compound & space group & lab value & functional & remark & formation energy from the elements [eV/atom] \\
\hline
Cu6NBr3 & Fm-3m & - & DFT-PBEsol & - & 0.24 \\
tetragonal V$_2$TiBaO$_8$ & I$\bar{4}$m2 & - & DFT-r2SCAN & doubtful: it includes the strain energy of another functional's geometry & -2.59 \\
hexagonal GaLuO$_3$ & P6$_3$cm & - & DFT-r2SCAN & - & -3.00 \\
cubic MoLaCdTlO$_6$ & F$\bar{4}$3m & - & DFT (LDA) & doubtful: it includes the strain energy of another functional's geometry & -2.03 \\
triclinic ordered In$_{0.25}$Ga$_{0.25}$Al$_{0.5}$N & P1 & - & DFT-PBEsol & - & -0.83 \\
Hg3Bi2 & P-3m1 & - & RPBE & doubtful: it includes the strain energy of another functional's geometry & 0.26 \\
monoclinic Si$_8$C$_7$Ge & Pm & - & DFT-PBEsol & doubtful: it includes the strain energy of another functional's geometry & -0.03 \\
Cr6PAs3 & Cmc21 & - & DFT-PBE & - & -0.12 \\
WMoTe4 & Pm & - & rev-vdW-DF2 & doubtful: it includes the strain energy of another functional's geometry & -0.10 \\
monoclinic PdRuSi$_2$ & P2$_1$ & - & DFT-PBE & doubtful: it includes the strain energy of another functional's geometry & -0.54 \\
51R-SiC & R3m & SiC (phase not stated): formation enthalpy = -65.3 kJ/mol (298 K) & revPBE+D3(BJ) & doubtful: it includes the strain energy of another functional's geometry & -0.35 \\
cubic BaB$_6$ & Pm$\bar{3}$m & formation enthalpy = -79.6 kcal/mol (298 K) & PET-MAD-S 1.6 (machine-learned potential) & - & -0.53 \\
monoclinic In$_2$Sc$_5$N$_7$ & C2/m & - & DFT-PBEsol & - & -1.42 \\
triclinic Sn$_2$ZrSi$_3$O$_{12}$ & P1 & - & SevenNet-l3i5+D3(BJ) (machine-learned potential) & - & -2.36 \\
HfNF & F-43m & - & DFT-r2SCAN & - & -2.71 \\
VW2MoSi8 & Cmmm & - & DFT-PBEsol & - & -0.51 \\
monoclinic Bi$_4$PO$_4$I & C2/m & - & PBE+D3 & doubtful: it includes the strain energy of another functional's geometry & -0.84 \\
monoclinic ordered Sc$_{0.75}$Ga$_{0.25}$N & C2/m & - & DFT-PBEsol & - & -1.55 \\
β-Si$_3$N$_4$ & - & formation enthalpy = -828 kJ/mol (powder, 298.15 K, fluorine combustion calorimetry) & revPBE & - & -1.02 \\
tetragonal Mn$_4$Y$_3$LaSi$_4$ & P4mm & - & DFT-PBE & - & -0.56 \\
hexagonal ordered Ru$_2$Si$_{0.5}$Ge$_{0.5}$ & P$\bar{6}$m2 & - & DFT-PBEsol & - & -0.05 \\
L10 ZnPt & - & - & PET-OMat-S (machine-learned potential) & - & -0.57 \\
trigonal Bi$_2$VCr & P$\bar{3}$m1 & - & PET-OMat-S (machine-learned potential) & - & 0.39 \\
cubic perovskite AlYO$_3$ & - & AlYO3 (perovskite, Pnma): formation enthalpy = -1813.4 kJ/mol (298 K) & TPSS & - & -3.36 \\